HfN-gated stack (high-k: 2.2 nm HfO₂, IL: 0.5 nm SiO₂) incorporating 2 C and 1 N (O plane) along with 3 C and 1 empty site(s) (second plane); PBEsol interface line-up with HSE06 oxide band edges; effective work function 4.08 eV
Si PKA in Si (ε = +2.5%); PBEsol Born-Oppenheimer dynamics; displacement threshold 7.92 eV
S₂Ta₅Te₂ (C2/m, no. 12), (101̄) surface plane; RPBE; adsorption energy of H by RPBE -0.28 eV; adsorption energy of S by RPBE -1.23 eV; adsorption energy of H less that of S by RPBE 0.95 eV
HfO₃Pb (R3c, no. 161); DFT-HSE06; calculated least direct gap 4.08 eV; vs measured: HfO3Pb (perovskite, Pbam): band gap 3.4 eV (optical measurement)